First-principles data

Compound & Space group & System & Functional & Remark & Result & observed \\
\hline
AlSb & - & uniaxial strain ε = +3% along [001] & DFT (PBEsol) & - & computed band gap 1.01 eV & unstrained AlSb (F-43m): band gap = 1.63 eV (300 K, bulk) \\
B2NSb & P-6m2 & - & rev-vdW-DF2 & - & computed band gap 0.00 eV & - \\
VCuBr2F & P2/m, no. 10 & - & AM05+U & - & computed band gap 0.94 eV & - \\
TaNbO5 & Pmc21 & +2.4% biaxial strain in the (010) plane & DFT-LDA & - & computed band gap 2.55 eV & - \\
anatase TiO2 & I41/amd & +4.5% shear strain between [100] and [001] & DFT (PBEsol) & - & computed band gap 2.08 eV & unstrained TiO2 (anatase, I41/amd): band gap = 3.2 eV (bulk value) \\
TiMo3CN3 & P3m1, no. 156 & - & DFT-LDA & - & density of states within about 0.2 eV of the Fermi level 0.303 states/eV per atom & - \\
AgPbCr2F9 & C2/c & - & PBE+U & - & formation energy -2.70 eV per atom & - \\
MgSnO3 & R32, no. 155 & - & MACE-MPA-0+D3(BJ) (machine-learned potential) & without LO-TO splitting & highest zone-center phonon frequency 656 cm⁻¹ & - \\
Pb2ZrTiO6 & P4/mmm, no. 123 & relaxed from Cmmm & PBEsol0 & doubtful: the step to a band edge, which was taken from another method's bands, may not hold here & computed band gap 4.17 eV & - \\
InSbSe2Te & - & sheet & DFT (PBEsol) & without LO-TO splitting & highest zone-center phonon frequency 194 cm⁻¹ & - \\
Nd3FeP2 & Pnma, no. 62 & - & DFT (PBE) & - & lattice constant a 11.40 Å; lattice constant b 4.098 Å; lattice constant c 11.47 Å & - \\
RhAl3 & P4/mmm & - & r2SCAN meta-GGA & - & volume 14.9 Å³ per atom & - \\
B27 FeB & - & under biaxial strain of -2.4% in the (100) plane & MACE-MPA-0 (machine-learned potential) & - & energy relative to the unstrained cell 15.13 meV/atom; mean in-plane stress, positive in tension -13.42 GPa & - \\
wurtzite ZnO & P63mc & +1% uniaxial strain along [11-20] & DFT (PBE) & - & computed smallest direct gap 0.719 eV & unstrained ZnO (P63mc): band gap = 3.25 eV \\
Ru3Sb4 & C2/m, no. 12 & +2.25% uniaxial deformation along [010], cell otherwise fixed & DFT (PBE) & - & density of states within about 0.2 eV of the Fermi level 0.576 states/eV per atom & - \\
Au7Zn & P2/m, no. 10 & - & DFT (PBEsol) & - & shortest distance from Zn to its first shell of neighbours 2.742 Å; longest distance from Zn to its first shell of neighbours 2.920 Å & - \\
LiCuCl2 & Pmn21, no. 31 & - & PET-OMAD-S (machine-learned potential) & without LO-TO splitting & highest zone-center phonon frequency 367 cm⁻¹ & - \\
CaF2-type CoSi2 & - & - & PW91 & - & volume 13.0 Å³ per atom & volume = 12.87 Å³/atom (diffraction) \\
MgZnSe2 & R-3m, no. 166 & - & PET-OMat-S+D3(BJ) (machine-learned potential) & without LO-TO splitting & highest zone-center phonon frequency 269 cm⁻¹ & - \\
CuPt-ordered Ga2PAs & - & - & PET-OMat-S (machine-learned potential) & - & volume 22.3 Å³ per atom & - \\
Y2AlN3 & P-3m1, no. 164 & at 3 GPa & SevenNet-l3i5 (machine-learned potential) & - & volume 12.5 Å³ per atom & - \\
gamma-MgH2 & Pbcn & +2% biaxial strain in the (001) plane & DFT (PBE) & - & lattice constant a 4.586 Å; lattice constant b 5.541 Å; lattice constant c 4.867 Å; density 1.414 g/cm³; mean distance to the nearest neighbour 1.935 Å; shortest distance from Mg to its first shell of neighbours 1.935 Å & MgH2 (Pbcn): a = 4.521, b = 5.438, c = 4.934 Å (295 K, powder diffraction, on the paper's own axes); unstrained MgH2 (β, rutile, P42/mnm): density = 1.42 g/cm³ (from unit cell) \\
VN & P63mc, no. 186 & at 8 GPa & CHGNet 0.3.0 (machine-learned potential) & doubtful: it relaxed to a cell whose proportions differ from the given one's by over 8%; without LO-TO splitting & highest zone-center phonon frequency 576 cm⁻¹ & - \\
GaP & - & - & GFN1-xTB (tight binding) & - & volume 22.5 Å³ per atom & volume = 20.24 Å³/atom (diffraction) \\
Fe2Co3Ni3 & P-4m2, no. 115 & - & DFT (PBE) & - & density of states within about 0.2 eV of the Fermi level 0.778 states/eV per atom; spin polarisation near the Fermi level -57.13 %; largest spin moment on one atom 2.759 μB & - \\
wurtzite AlP & - & under biaxial strain of +2% in the (0001) plane, other dimensions fixed & MACE-MPA-0 (machine-learned potential) & - & lowest optical phonon at the zone centre (negative if imaginary) 113.1 cm⁻¹ & - \\
BaPd2PAs & P4/mmm & +3% biaxial strain in the (001) plane & DFT (PBEsol) & - & density of states within about 0.2 eV of the Fermi level 0.334 states/eV per atom; energy relative to the unstrained cell 14.53 meV/atom; mean in-plane stress, positive in tension 4.013 GPa & - \\
Hf3N4 & I-43d, no. 220 & - & DFT (PBE) & - & volume 15.6 Å³ per atom & - \\
InGa3Al2P6 & Cm, no. 8 & - & GFN1-xTB (tight binding) & without LO-TO splitting & highest zone-center phonon frequency 394 cm⁻¹ & - \\
Cd4Zn2SSe5 & P3m1, no. 156 & - & Stillinger-Weber (force field) & - & bulk modulus 59 GPa & - \\
Hg3ZnCdSeTe4 & Cm, no. 8 & - & HSE06 hybrid DFT & - & computed smallest direct gap 0.369 eV & - \\
Y3InN4 & Pm-3m, no. 221 & - & DFT (PBE) & - & formation energy -1.25 eV per atom & - \\